Calculated properties

At the rVV10 level, Mo4SSe4Te3 in Pm shows a unit-cell parameter a of 5.906 angstrom, a unit-cell edge length b of 3.427 angstrom and a c-axis lattice parameter of 13.63 angstrom.

According to rev-vdW-DF2, MoSeTe in P-6m2 has a unit-cell parameter a of 3.416 angstrom and a c-axis lattice parameter of 13.53 angstrom.

At the DFT-PBEsol level, P substituting for Si (next to 4 Si) in SnSi2 in F222 (under +1.6% of biaxial strain in the (110) plane, 1 in 20) shows a unit-cell parameter a of 5.693 angstrom, a unit-cell edge length b of 5.892 angstrom, a c-axis lattice parameter of 17.71 angstrom, an avg. dopant–NN distance (4 neighbors) of 2.403 angstrom and a ΔV_atom/V_atom of -0.350 %.

According to DFT-PBE, SiGe in Imm2 ((110) biaxial strain, ε∥ = -1.2%) has a unit-cell parameter a of 3.921 angstrom, a unit-cell edge length b of 3.991 angstrom and a c-axis lattice parameter of 5.545 angstrom.

According to PBE+D3(BJ), aluminum bromide in C2/m has a unit-cell parameter a of 6.338 angstrom, a unit-cell edge length b of 10.97 angstrom, a c-axis lattice parameter of 6.572 angstrom, a density ρ of 4.079 g/cm3, an average nearest-neighbor distance ⟨dNN⟩ of 2.509 angstrom and an angle β between the conventional lattice vectors a and c of 108.2 deg. Experiment gives AlBr3 (P21/c) a density of 3.205 g/cm³ (291 K).

According to DFT-PBEsol, Al2TaNbO8 in Cm has a unit-cell parameter a of 12.15 angstrom, a unit-cell edge length b of 3.775 angstrom and a c-axis lattice parameter of 6.462 angstrom.

According to DFT-PBE, nitrogen substituting for oxygen (site 2 of 4) in HfSi3O8 in P2/m (12.5% N-doped) has a unit-cell parameter a of 4.386 angstrom, a unit-cell edge length b of 2.845 angstrom, a c-axis lattice parameter of 9.018 angstrom, an avg. dopant–NN distance (3 neighbors) of 2.011 angstrom and a ΔV_atom/V_atom of 1.153 %.

According to DFT-PBE, half-Heusler yttrium platinum antimonide has a unit-cell parameter a of 6.620 angstrom. As measured, it has a = 6.532 Å (powder).